{"compound": "Al2AgTi", "space_group": "I-4m2, #119", "method": "EAM (force field)", "remark": "without LO-TO splitting", "maximum zone-center phonon frequency (no LO-TO splitting) [cm⁻¹]": 264}
{"compound": "rock-salt TiN", "space_group": "Fm-3m, #225", "system": "+3.6% uniaxial strain along [001]", "method": "DFT-r2SCAN", "ab-plane electron-phonon resistivity at room temperature [uOhm cm]": 17.92, "phonon-induced electrical resistivity in the c direction at room temperature [uOhm cm]": 34.12, "λ": 0.972, "conduction-electron mean free path at room temperature [nm]": 3.045, "measured": "unstrained TiN (Fm-3m): resistivity = 21.7 μΩ cm (bulk); unstrained TiN (fcc, Fm-3m): resistivity = 21.7 μΩ cm (293 K)"}
{"compound": "Ti3CN2", "space_group": "P-3m1, #164", "method": "PET-MAD-S 1.6 (machine-learned potential)", "compression modulus [GPa]": 252}
{"compound": "wurtzite AlN", "space_group": "P63mc", "method": "PET-OMAD-S (machine-learned potential)", "single-crystal elastic constant C44 [GPa]": 104.1, "Poisson's ratio (Voigt–Reuss–Hill average)": 0.248, "polycrystalline longitudinal sound velocity [km/s]": 10.36, "polycrystalline shear wave velocity [km/s]": 6.000, "Debye characteristic temperature from elastic data [K]": 906.4, "measured": "C44 = 118 GPa, Poisson's ratio = 0.25 (ceramic, hot-pressed), longitudinal speed of sound = 10.72 km/s (ceramic, hot pressed, 2 um grains, 1% voids), transverse speed of sound = 6.4 km/s (from the single-crystal elastic constants), Debye temperature = 950 K (wurtzite, 0 K, calorimetric)"}
{"compound": "ordered Ge0.5Si0.5C", "space_group": "P-4m2, #115", "system": "+0.5% uniaxial strain along [001]", "method": "DFT-PBEsol", "hole effective mass (harmonic mean over directions) [m0]": 0.407, "polycrystalline shear modulus in the Voigt-Reuss-Hill approximation [GPa]": 166.9, "aggregate Young's modulus Y (VRH) [GPa]": 392.7, "single-crystal elastic constant C11 [GPa]": 460.4, "single-crystal elastic constant C12 [GPa]": 24.88}
{"compound": "AlAu2Sc", "space_group": "Fm-3m, #225", "method": "DFT-PBEsol", "DOS near E_F (about ±0.2 eV) [states/eV per atom]": 0.446, "average band velocity magnitude at E_F [10⁵ m/s]": 7.033, "polycrystalline shear modulus in the Voigt-Reuss-Hill approximation [GPa]": 25.69, "aggregate Young's modulus Y (VRH) [GPa]": 72.36, "single-crystal elastic constant C11 [GPa]": 151.3, "single-crystal elastic constant C12 [GPa]": 121.8}
{"compound": "Pt", "space_group": "Fm-3m, #225", "system": "-1.6% uniaxial strain along [110]", "method": "EAM (force field)", "E_strain [meV per atom]": 1.386, "uniaxial stress (+ tensile, − compressive) [GPa]": -1.908}
{"compound": "2H-InCuO2", "system": "at 4 GPa", "method": "PET-MAD-S 1.6+D3(BJ) (machine-learned potential)", "mean atomic volume [Å³ per atom]": 13.1, "measured": "InCuO2 (R-3m) at ambient pressure: volume = 13.60 Å³/atom (diffraction)"}
{"compound": "PtS", "space_group": "P42/mmc", "method": "GW (G0W0@PBE)", "calculated bandgap energy [eV]": 1.10, "measured": "optical gap = 0.8 eV (tetragonal, B17, polycrystal)"}
{"compound": "ordered Mg0.5Hg0.5S", "space_group": "P-4m2, #115", "method": "DFT-PBEsol", "mean atomic volume [Å³ per atom]": 23.9}
{"compound": "NiAs-type PtSb", "space_group": "P6_3/mmc, #194", "method": "DFT-r2SCAN", "DOS near E_F (about ±0.2 eV) [states/eV per atom]": 0.437, "average band velocity magnitude at E_F [10⁵ m/s]": 7.729}
{"compound": "CuGeP2", "space_group": "I-42d, #122", "method": "DFT-PBEsol", "DOS near E_F (about ±0.2 eV) [states/eV per atom]": 0.485, "polycrystalline shear modulus in the Voigt-Reuss-Hill approximation [GPa]": 18.95, "aggregate Young's modulus Y (VRH) [GPa]": 53.26, "single-crystal elastic constant C11 [GPa]": 103.1, "single-crystal elastic constant C12 [GPa]": 96.18, "single-crystal elastic constant C13 [GPa]": 79.54}